Simulation summary

Crystal; Symmetry; lab value; Theory; Formation energy [eV per atom]
RaMnO3; P63/mmc; -; r2SCAN+U; -2.49
ScNbO4; Pnc2; -; DFT (r2SCAN); -3.35
CsCl-type TaW; -; -; DFT (r2SCAN); -0.10
Cs2LiVI6; P-3m1; -; r2SCAN+rVV10; -1.30
MgMn19O20; Pm; -; r2SCAN+U; -2.01
Ba3CdZr4O12; R3; -; DFT (r2SCAN); -3.34
Fe3AlGe2; P6/mmm; -; DFT (r2SCAN); -0.08
CsPdMoF6; Imma; -; DFT (r2SCAN); -2.35
KAg2BS3; P-1; -; r2SCAN+rVV10; -0.57
K3Bi5O12; Pm; -; DFT (r2SCAN); -1.26
Al4CO4; Cmc21; formation enthalpy = -2303 kJ/mol (powder, 298.15 K, vapour pressure measurements); DFT (PBE); -2.26
CdMnO3; Fd-3m; -; DFT (PBE); -1.30